| Compound | Space group | Case | Functional | Remark | Volume per atom [A^3/atom] | observed |
|---|---|---|---|---|---|---|
| Pb2CuCdO4 | P4/mmm, #123 | - | r2SCAN | - | 16.4 | - |
| Ga3AlP4 | P3m1 | -1% uniaxial strain along [0001] | MACE-MPA-0 (machine-learned potential) | - | 20.8 | - |
| L12 Pd3Sn | Pm-3m, #221 | under uniaxial strain of +0.5% in the [111] direction | rev-vdW-DF2 | - | 16.1 | unstrained Pd3Sn (Pm-3m): volume 15.71 Å³/atom (diffraction) |
| TlRbH2 | P4/mmm, #123 | - | vdW-DF-C09 | - | 20.1 | - |
| HfVN2 | P4/mmm, #123 | - | PBE | not the ground state | 10.6 | - |
| Cu5Al3 | P-6m2, #187 | - | SevenNet-l3i5 (machine-learned potential) | - | 13.7 | - |
| AgAl3 | C2/m, #12 | P-1 before relaxation | WC | - | 16.4 | - |
| cubic cesium tin iodide | Pm-3m, #221 | -1.6% (111) biaxial strain | PET-MAD-S 1.6 (machine-learned potential) | - | 47.5 | unstrained CsSnI3 (Pnma): volume 43.59 Å³/atom (300 K, diffraction) |
| K4ScTaCl12 | R-3m, #166 | - | PBE | - | 29.8 | - |
| NiCo2PtAl2 | P-4m2, #115 | - | SevenNet-0 (machine-learned potential) | doubtful: it relaxed to a cell whose proportions differ from the given one's by over 8% | 15.6 | - |
| BaIr2B2 | I4/mmm, #139 | - | PET-MAD-S 1.6 (machine-learned potential) | - | 17.8 | - |
| In3GaP4 | Cm, #8 | under uniaxial strain of +1% in the [001] direction | PET-MAD-S 1.6 (machine-learned potential) | - | 24.4 | - |